DFT results

Crystal & Symmetry & Case & Method & Remark & Result & experiment \\
\hline
AsGa4In2PSb4 & Cm, no. 8 & - & PET-OMAD-S (machine-learned potential) & without LO-TO splitting & highest optical phonon frequency at Γ 301 cm-1 & - \\
MgLuNi2P2 & P-3m1 & - & PBEsol & - & calculated band-gap energy 0.0 eV & - \\
AgCdCsSe2 & I-4m2, no. 119 & at the lattice parameters of CsAgCdTe2 & mBJ & - & calculated band-gap energy 1.7 eV & - \\
Al4Fe2IrRh & P4/mmm, no. 123 & - & PET-OMat-S (machine-learned potential) & - & c44 112.4 GPa; Voigt-Reuss-Hill Poisson ratio ν_VRH 0.273; longitudinal sound velocity v_l (polycrystalline) 6.279 km s⁻¹; polycrystalline shear wave velocity 3.512 km s⁻¹; elastic Debye temperature θ_D 498.4 K & - \\
MgO & - & - & LDA & - & Voigt-Reuss-Hill Poisson ratio ν_VRH 0.168; longitudinal sound velocity v_l (polycrystalline) 9.690 km s⁻¹; polycrystalline shear wave velocity 6.120 km s⁻¹; elastic Debye temperature θ_D 959.1 K & Poisson's ratio 0.18 (rock salt, 293 K), longitudinal speed of sound 9.67 km/s (rock salt, 300 K, Hill average of single-crystal constants, ultrasonic pulse), transverse speed of sound 6.05 km/s (Voigt-Reuss-Hill average of measured elastic constants), Debye temperature 941 K \\
B2Ni3Pd & Fmm2, no. 42 & +2% uniaxial strain parallel to [100] & LDA & - & calculated band-gap energy 0.0 eV & - \\
B4TaV3 & Pm, no. 6 & - & RPA@r2SCAN & - & relative energy E_rel (reference: Cm ordering) -4.360 meV per atom & - \\
Lu6Se5 & C2/m, no. 12 & (001)-plane biaxial strain: +1.6% & SOGGA & - & density of electronic states g(E) within roughly 0.4 eV on either side of the Fermi level 0.565 states/eV per atom & - \\
Cs2H6Pd & Fm-3m, no. 225 & - & LDA & - & incompressibility 16 GPa & - \\
L12 FePd3 & Pm-3m, no. 221 & ε = -2.4% along [110], all other strain components zero & MEAM (force field) & - & E_strained − E_unstrained 7.108 meV per atom; uniaxial tensile stress (negative in compression) -7.002 GPa & - \\
COSe & R3m & - & LDA & - & average volume per atom 20 Å3/atom & - \\
C12Y & Fm-3m, no. 225 & - & PBEsol & - & average volume per atom 7 Å3/atom & - \\